BrNdNi (P-3m1, #164) was studied in r2SCAN+rVV10 (remark: 4f moments left out), where its net spin moment equals 0.0 μB per atom. IrSSb (Pca2$_1$, #29) was studied in DFT (r2SCAN), where its average volume per atom equals 19 Å³/atom. Measurements on IrSSb (Pca21) find a volume of 18.23 Å³/atom (diffraction). Within DFT (r2SCAN), N$_4$YZr$_3$ (Pm-3m, #221) is found to have a rigidity modulus of 161 GPa and a Young's modulus of 395 GPa. Within derived from AMSET without the carriers' screening of phonons (r2SCAN's bands fitted to HSE06's, with spin-orbit coupling), and from the phonons' Boltzmann equation (r2SCAN), BeCu$_2$SiTe$_4$ (I-4, #82) (temperature: 300, bands: hse06, carriers: holes, doping: 19) is found to have a p-type zT_max at 300 K using the computed κ$_{lat}$ of 0.0444.